First-principles data

PBEsol run on LiAg3 (P63/mmc) finished: V/N = 16.0 Å³ per atom
Stillinger-Weber (force field) run on HgZn3S4 (P3m1), -2% biaxial strain in the (10-10) plane finished: V/N = 20.7 Å³ per atom
PBE run on monoclinic Nb6C5 (#12), -1.2% uniaxial strain along [100] finished: V/N = 12.2 Å³ per atom [observed: unstrained Nb6C5 (C2/m): volume 12.00 Å³/atom (diffraction)]
WC run on Co2Al13Cd (#38), -1% biaxial strain in the (001) plane finished: V/N = 16.1 Å³ per atom